Calculated properties

AuBiIn [F-43m] by PBEsol => cell volume per atom 26.0 Å³ per atom
HfZrTiN3 [P3m1] by PBE+D3(BJ) => cell volume per atom 10.9 Å³ per atom
LaRu3Si2 [P6/mmm], +1.5% uniaxial strain along [0001] by MACE-MPA-0 (machine-learned potential) => cell volume per atom 17.0 Å³ per atom [experiment: unstrained LaRu3Si2 (P63/m): volume 16.55 Å³/atom (diffraction)]
Ni₃Cu₃Sn₂ [Pmm2], -1% biaxial strain in the (001) plane by MACE-MPA-0 (machine-learned potential) => cell volume per atom 13.5 Å³ per atom
Fe₅Co₄Ni [Cmmm], +0.8% biaxial strain in the (001) plane by EAM (force field) => cell volume per atom 11.4 Å³ per atom
Au₃PdCu₄Sn₄ [Amm2], -1.5% uniaxial strain along [100] by PET-OMat-S (machine-learned potential) => cell volume per atom 18.2 Å³ per atom
Hf₄ZrC₅ [R3̄m], +1% biaxial strain in the (0001) plane by PET-OMat-S (machine-learned potential) => cell volume per atom 12.8 Å³ per atom
Mo₂S₃Se [P2₁/m] by PBE+D3(BJ) => cell volume per atom 17.9 Å³ per atom
AuInSn₃ [Cc], +1% biaxial strain in the (100) plane by revPBE => cell volume per atom 27.5 Å³ per atom
CdSnSTe [R3m] by PBE => cell volume per atom 32.5 Å³ per atom
Ti₂SiCN₂ [P3m1] by PET-OMat-S (machine-learned potential) => cell volume per atom 9.3 Å³ per atom
Sc2Ti2O7 [C2/m], +0.75% biaxial strain in the (010) plane by r2SCAN => cell volume per atom 13.3 Å³ per atom